Calculated properties

According to PBEsol, Ga4Nb3 (space group Immm) has an elastic Debye temperature of 398.1 K.

At the HSE06 level, Al5As3P2 (space group I-4m2) shows a calculated band gap of 2.11 eV.

At the PET-MAD-S 1.6 (machine-learned potential) level, Mo4ScW (space group C2/m) shows a formation energy of -0.01 eV/atom.

At the r2SCAN+rVV10 level, CFI3 (space group Pnma) (at 4.5 GPa) shows a volume of 25.4 Å³/atom.

According to PET-OMat-S (machine-learned potential), CePtZn2 (space group Cmcm) has a volume of 19.2 Å³/atom.

At the rVV10 level, C6H15Cl3CuN2O (space group Pna21) (at 0.5 GPa) shows a lowest optical phonon at the zone centre (negative if imaginary) of 33.73 cm⁻¹.

According to r²SCAN, AgBr5ClCs2Ge (space group I4mm) has an elastic constant C33 of 45.57 GPa, an elastic constant C44 of 13.44 GPa, a Poisson's ratio (Hill average) of 0.299, a longitudinal speed of sound in a polycrystal of 3.176 km/s, a transverse speed of sound in a polycrystal of 1.702 km/s and an elastic Debye temperature of 179.0 K.

According to SevenNet-l3i5 (machine-learned potential), Al5Ga2Sb7 (space group R3m) (+2% biaxial strain in the (0001) plane) has an energy relative to the unstrained cell of 5.445 meV/atom and a mean in-plane stress, positive in tension of 1.441 GPa.

According to LDA, Li2MgS2Se2Si (space group Pm) (Pm order with 58% unlike pairs) (remark: doubtful: it includes the strain energy of another functional's geometry) has a formation energy of -1.11 eV/atom.

According to LDA, FeIn3Ir4 (space group P4/mmm) (+2.4% biaxial strain in the (001) plane, other dimensions held) has a calculated band gap of 0.00 eV.

According to N12, AuNaSe (space group Cmme) has a formation energy of -0.52 eV/atom.

According to PBEsol, Ag2CaLaPb2 (space group P-3m1) (on the lattice of CaLaCu2Pb2) has a density of states within about 0.2 eV of the Fermi level of 0.407 states/eV per atom.

According to HSE06, Y3As2Bi (space group P-3m1) (P3m1 order with 33% unlike pairs) (remark: doubtful: it includes the strain energy of another functional's geometry) has an energy relative to the P-3m1 order with 33% unlike pairs of -0.689 meV/atom.

At the r²SCAN level, Ag2CaSi2 (space group I4/mmm) (+1.2% biaxial strain in the (100) plane) shows a lattice constant c of 10.67 Å, a density of 5.358 g/cm³, a mean distance to the nearest neighbour of 2.604 Å, a shortest distance from Ag to its first shell of neighbours of 2.607 Å, a longest distance from Ag to its first shell of neighbours of 2.627 Å and a strain normal to the (100) plane of -0.840 %.

According to PET-MAD-S 1.6+D3(BJ) (machine-learned potential), BiBrPo (space group P3m1) has a lowest optical phonon at the zone centre (negative if imaginary) of 63.35 cm⁻¹.

According to LDA, Hf3S2Se6Ti (space group P3m1) (remark: doubtful: the gap is so narrow that the bands may be crossed or inverted) has a calculated smallest direct gap of 0.143 eV.

According to r²SCAN, AlBi2O6Ti (space group R3) has a formation energy of -2.19 eV/atom.

As measured, CO2 (alpha-CO2 (cubic), Pa-3) has a highest zone-centre phonon of 2344 cm⁻¹ (film, 65 K, infrared transmission spectroscopy). At the rVV10 level, carbon dioxide (space group P4_2/mnm) (at 1.5 GPa) (remark: without LO-TO splitting) shows a highest zone-center phonon of 2278 cm-1.

At the HSE06+D3(BJ) level, C4H12Br2CuN20 (space group P4nc) (on the lattice of C4H12Cl2CuN20) shows a calculated band gap of 3.04 eV.

At the r²SCAN level, yttrium pyrogermanate (space group C2/c) (remark: doubtful) shows a hole mass (harmonic mean over directions) of 2.302 m_e.

At the r²SCAN level, La4PSnTe2 (space group P2/m) (remark: doubtful: it includes the strain energy of another functional's geometry) shows a formation energy of -1.64 eV/atom.

At the HSE06 level, AlMn2V3 (space group P4/mmm) shows a calculated band gap of 0.00 eV.

According to r²SCAN, C2Cr2N3Ti3 (space group I4mm) (at 4 GPa) has a density of states within about 0.2 eV of the Fermi level of 0.247 states/eV per atom, a spin polarisation near the Fermi level of 15.63 % and a largest spin moment on one atom of 2.761 μB.

At the r2SCAN+rVV10 level, NbNiSi3 (space group Cmmm) shows a density of states within about 0.2 eV of the Fermi level of 0.469 states/eV per atom.